monoclinic VCrB7C (Pm)
functional: DFT-PBEsol
volume per atom: 7.3 A^3/atom

VTiCN (R3m), -1% uniaxial strain along [1-100]
functional: DFT-PBEsol
mean lateral strain ε_lat: 0.245 %

Ga4Se3S, isolated sheet
functional: PBE+D3(BJ)
remark: doubtful
conduction band minimum below the vacuum level: 3.95 eV

cubic HfVMnOs (F-43m)
functional: PBE+rVV10L
⟨vF⟩: 3.791 10⁵ m/s

tetragonal Sc2PbSnO6 (P4/mmm)
functional: MACE-MPA-0 (machine-learned potential)
lowest optical-branch frequency at the BZ center (negative for an imaginary mode): -286.0 1/cm

orthorhombic zirconium monosilicide (ZrSi) (Pnma), on the lattice of TiSi
functional: DFT-PBE
D(E) averaged from about 0.4 eV below to about 0.4 eV above EF: 0.243 states/eV per atom

trigonal CCr2 (P-3m1)
functional: MACE-MPA-0 (machine-learned potential)
lowest optical-branch frequency at the BZ center (negative for an imaginary mode): 244.8 1/cm

monoclinic niobium pentoxide (Nb2O5) (P21/m), -1.2% uniaxial strain along [100]
functional: PET-OMAD-S+D3(BJ) (machine-learned potential)
volume per atom: 11.7 A^3/atom
observed: unstrained Nb2O5 (C2/c): volume = 11.91 Å³/atom (diffraction)

TiMoTe4, isolated sheet, +2% uniaxial strain along a shortest lattice vector
functional: rev-vdW-DF2
D(E) averaged from about 0.2 eV below to about 0.2 eV above EF: 0.748 states/eV per atom

WCo (P-6m2)
functional: DFT-PBEsol
remark: without LO-TO splitting
highest Γ-point phonon frequency: 222 1/cm

tetragonal lead titanate, at 10 GPa
functional: DFT-PBEsol
cell length a: 3.850 Å
density ρ: 8.697 g/cm^3
nearest-neighbor distance averaged over all atoms: 2.020 Å
smallest first-neighbour distance of lead: 2.575 Å
longest Pb bond length in the first coordination shell: 2.729 Å
observed: PbTiO3 (macedonite, tetragonal, P4mm) at ambient pressure: density = 7.82 g/cm³ (natural mineral); PbTiO3 (tetragonal perovskite, P4mm) at ambient pressure: a = 3.905 Å (293 K)

marcasite-type OsAs2, +1.5% biaxial strain in the (010) plane
functional: DFT-r2SCAN
harmonic mean of the directional hole effective masses: 1.047 m_0
strain energy Es: 9.287 meV/atom
mean in-plane stress σ∥ (positive = tensile): 5.838 GPa

zincblende SnGe
functional: DFT-PBE
cell length a: 6.221 Å
density ρ: 5.278 g/cm^3
nearest-neighbor distance averaged over all atoms: 2.694 Å
smallest first-neighbour distance of germanium: 2.694 Å
longest Ge bond length in the first coordination shell: 2.694 Å

trigonal MgCdZn8O10 (P3m1), +1% uniaxial strain along [1-100]
functional: DFT-PBEsol
remark: doubtful: the gap is so narrow that the bands may be inverted
harmonic mean of the directional hole effective masses: 0.715 m_0

CoCr2O5 (P21)
functional: PBE+U
net magnetization: 0.00 Bohr magnetons per atom

tetragonal FeCoPtNi5 (P4/mmm)
functional: EAM (force field)
elastic stiffness constant C44: 113.2 GPa